[r2SCAN] Cu2 Zn1 Zr1 in No. 225: crystal density = 8.059 g cm⁻³, mean nearest-neighbour distance = 2.668 angstrom, a = 6.161 angstrom, average nearest-neighbor distance at the 8-coordinate Zn site = 2.668 angstrom; vs expt.: a = 6.18 Å (diffraction)
[HSE06] ordered Cs₀.₇₅Rb₁.₂₅S in No. 6: crystal density = 3.442 g cm⁻³, mean nearest-neighbour distance = 3.348 angstrom, a = 8.503 angstrom, b-axis lattice constant = 5.254 angstrom, c lattice constant = 10.31 angstrom, β (conventional cell) = 90.17 deg
[r2SCAN+rVV10] S1 Se7 Sn3 W1 in No. 6: crystal density = 6.248 g cm⁻³, mean nearest-neighbour distance = 2.601 angstrom, a = 6.559 angstrom, b-axis lattice constant = 3.661 angstrom, c lattice constant = 12.65 angstrom, β (conventional cell) = 100.4 deg
[PBEsol] RbLuIn2I6 in R3: crystal density = 4.623 g cm⁻³, mean nearest-neighbour distance = 3.098 angstrom, a = 8.434 angstrom, c lattice constant = 21.89 angstrom, average nearest-neighbor distance at the 6-coordinate Lu site = 2.961 angstrom
[r2SCAN] Cs1 F6 Rb1 W1 in No. 156: crystal density = 5.333 g cm⁻³, mean nearest-neighbour distance = 2.197 angstrom, a = 6.313 angstrom, c lattice constant = 4.656 angstrom, average nearest-neighbor distance at the 6-coordinate W site = 1.970 angstrom
[r2SCAN+D3(BJ)] ordered Sr₀.₅Ca₁.₅P in No. 166: crystal density = 2.071 g cm⁻³, mean nearest-neighbour distance = 2.844 angstrom, a = 8.495 angstrom, c lattice constant = 20.77 angstrom, mean nearest-neighbour (NN) distance of strontium for a coordination number of 3 = 2.980 angstrom, mean nearest-neighbour (NN) distance of calcium for a coordination number of 3 = 2.826 angstrom
[r2SCAN+D3(BJ)] P1 S1 Se1 Zr2 in No. 10: crystal density = 4.993 g cm⁻³, mean nearest-neighbour distance = 2.601 angstrom, a = 6.406 angstrom, b-axis lattice constant = 3.702 angstrom, c lattice constant = 9.326 angstrom, β (conventional cell) = 102.7 deg
[r2SCAN] Ag1 Ca1 Pd2 Zn2 in No. 164: crystal density = 7.461 g cm⁻³, mean nearest-neighbour distance = 2.682 angstrom, a = 4.369 angstrom, c lattice constant = 6.617 angstrom, average nearest-neighbor distance at the 10-coordinate Pd site = 2.835 angstrom
[PBEsol] BaAu2SiTe3Se in Cm: crystal density = 7.407 g cm⁻³, mean nearest-neighbour distance = 2.583 angstrom, a = 9.885 angstrom, b-axis lattice constant = 9.440 angstrom, c lattice constant = 6.499 angstrom, β (conventional cell) = 131.0 deg
[PBEsol] Ge3 Si1 Te4 Ti4 in No. 121: crystal density = 6.979 g cm⁻³, mean nearest-neighbour distance = 2.694 angstrom, a = 5.175 angstrom, c lattice constant = 16.84 angstrom, mean nearest-neighbour (NN) distance of germanium for a coordination number of 8 = 2.652 angstrom, mean nearest-neighbour (NN) distance of silicon for a coordination number of 8 = 2.642 angstrom
[r2SCAN] Au1 Bi1 Cs1 Rb1 in No. 40: crystal density = 6.114 g cm⁻³, mean nearest-neighbour distance = 3.183 angstrom, a = 7.340 angstrom, b-axis lattice constant = 7.969 angstrom, c lattice constant = 11.60 angstrom, average nearest-neighbor distance at the 2-coordinate Rb site = 3.551 angstrom
[r2SCAN] In3Al4P4As3 in R3m: crystal density = 4.007 g cm⁻³, mean nearest-neighbour distance = 2.457 angstrom, a = 4.052 angstrom, c lattice constant = 70.04 angstrom, average nearest-neighbor distance at the 4-coordinate As site = 2.546 angstrom
[r2SCAN] Al2 In1 N1 P2 in No. 8: crystal density = 3.762 g cm⁻³, mean nearest-neighbour distance = 2.124 angstrom, a = 12.37 angstrom, b-axis lattice constant = 3.659 angstrom, c lattice constant = 5.207 angstrom, β (conventional cell) = 113.6 deg
[r2SCAN] Ag1 Al2 Au1 Se4 in No. 82: crystal density = 5.740 g cm⁻³, mean nearest-neighbour distance = 2.460 angstrom, a = 5.946 angstrom, c lattice constant = 11.04 angstrom, average nearest-neighbor distance at the 4-coordinate Al site = 2.400 angstrom
[r2SCAN] Ag1 Cu1 Zn1 in No. 156: crystal density = 9.142 g cm⁻³, mean nearest-neighbour distance = 2.602 angstrom, a = 2.771 angstrom, c lattice constant = 6.470 angstrom, average nearest-neighbor distance at the 12-coordinate Zn site = 2.719 angstrom
[r2SCAN] Cl6 Cs1 Na1 Sr2 in No. 146: crystal density = 2.728 g cm⁻³, mean nearest-neighbour distance = 2.922 angstrom, a = 7.598 angstrom, c lattice constant = 19.86 angstrom, average nearest-neighbor distance at the 6-coordinate Cs site = 3.574 angstrom
[r2SCAN+D3(BJ)] Sn3 Te8 Zr1 in No. 166: crystal density = 6.323 g cm⁻³, mean nearest-neighbour distance = 2.926 angstrom, a = 8.303 angstrom, c lattice constant = 19.38 angstrom, average nearest-neighbor distance at the 3-coordinate Te site = 2.955 angstrom
[r2SCAN] A15 Mo₃Ge: crystal density = 9.963 g cm⁻³, mean nearest-neighbour distance = 2.540 angstrom, a = 4.935 angstrom, mean nearest-neighbour (NN) distance of molybdenum for a coordination number of 14 = 2.867 angstrom; vs expt.: density = 9.7 g/cm³ (cubic), a = 4.933 Å (polycrystal)
[r2SCAN] In1 V3 in No. 223: crystal density = 7.323 g cm⁻³, mean nearest-neighbour distance = 2.549 angstrom, a = 4.951 angstrom, average nearest-neighbor distance at the 14-coordinate V site = 2.877 angstrom
[r2SCAN] Hf2 Ir1 Si2 in No. 71: crystal density = 12.38 g cm⁻³, mean nearest-neighbour distance = 2.540 angstrom, a = 3.769 angstrom, b-axis lattice constant = 5.284 angstrom, c lattice constant = 8.153 angstrom, average nearest-neighbor distance at the 4-coordinate Ir site = 2.383 angstrom
[r2SCAN] Mo2RuRh3Si2 in I4mm: crystal density = 10.13 g cm⁻³, mean nearest-neighbour distance = 2.534 angstrom, a = 3.946 angstrom, c lattice constant = 13.85 angstrom, mean nearest-neighbour (NN) distance of ruthenium for a coordination number of 13 = 2.694 angstrom, mean nearest-neighbour (NN) distance of rhodium for a coordination number of 13 = 2.707 angstrom
[HSE06] N1 O2 Sc1 Ti1 in No. 24: crystal density = 4.316 g cm⁻³, mean nearest-neighbour distance = 1.988 angstrom, a = 5.199 angstrom, b-axis lattice constant = 5.410 angstrom, c lattice constant = 7.598 angstrom, average nearest-neighbor distance at the 5-coordinate Sc site = 2.154 angstrom
[r2SCAN] As3 Ca4 Cs1 in No. 123: crystal density = 2.953 g cm⁻³, mean nearest-neighbour distance = 3.084 angstrom, a = 5.075 angstrom, c lattice constant = 11.31 angstrom, average nearest-neighbor distance at the 9-coordinate Ca site = 3.325 angstrom
[r2SCAN] Bi2 Ga3 In1 P2 in No. 6: crystal density = 6.212 g cm⁻³, mean nearest-neighbour distance = 2.503 angstrom, a = 6.884 angstrom, b-axis lattice constant = 4.170 angstrom, c lattice constant = 7.487 angstrom, β (conventional cell) = 90.39 deg
[PBEsol] Al1 Ga3 Ru6 W2 in No. 107: crystal density = 12.18 g cm⁻³, mean nearest-neighbour distance = 2.600 angstrom, a = 4.248 angstrom, c lattice constant = 18.28 angstrom, mean nearest-neighbour (NN) distance of aluminum for a coordination number of 14 = 2.773 angstrom, mean nearest-neighbour (NN) distance of gallium for a coordination number of 14 = 2.773 angstrom
[r2SCAN] Ge4S5O3 in P1: crystal density = 3.307 g cm⁻³, mean nearest-neighbour distance = 1.948 angstrom, a = 5.679 angstrom, b-axis lattice constant = 5.755 angstrom, c lattice constant = 7.690 angstrom, mean nearest-neighbour (NN) distance of sulfur for a coordination number of 2 = 2.215 angstrom
[PBEsol] N1 V3 in No. 182: crystal density = 6.207 g cm⁻³, mean nearest-neighbour distance = 1.947 angstrom, a = 4.777 angstrom, c lattice constant = 4.516 angstrom, average nearest-neighbor distance at the 2-coordinate V site = 1.947 angstrom; vs expt.: N1 V3 (phase not stated): density = 5.987 g/cm³ (X-ray density)
[HSE06] Ca4 Pb1 Sn1 Te6 in No. 12: crystal density = 5.250 g cm⁻³, mean nearest-neighbour distance = 3.189 angstrom, a = 7.843 angstrom, b-axis lattice constant = 13.65 angstrom, c lattice constant = 7.844 angstrom, β (conventional cell) = 109.4 deg
[r2SCAN] WRu2In in P4/mmm: crystal density = 13.21 g cm⁻³, mean nearest-neighbour distance = 2.702 angstrom, a = 2.994 angstrom, c lattice constant = 7.026 angstrom, average nearest-neighbor distance at the 8-coordinate In site = 2.856 angstrom
[r2SCAN] In2 K1 Li1 Se4 in No. 82: crystal density = 4.130 g cm⁻³, mean nearest-neighbour distance = 2.677 angstrom, a = 6.977 angstrom, average nearest-neighbor distance at the 4-coordinate K site = 3.165 angstrom
[r2SCAN] Cd5 Hg1 S6 in No. 157: crystal density = 5.181 g cm⁻³, mean nearest-neighbour distance = 2.545 angstrom, a = 7.219 angstrom, c lattice constant = 6.781 angstrom, average nearest-neighbor distance at the 4-coordinate S site = 2.549 angstrom
[r2SCAN] B4 In1 N1 Sb4 in No. 160: crystal density = 6.142 g cm⁻³, mean nearest-neighbour distance = 2.116 angstrom, a = 3.687 angstrom, c lattice constant = 45.42 angstrom, mean distance between the Sb site and its first-shell neighbors = 2.274 angstrom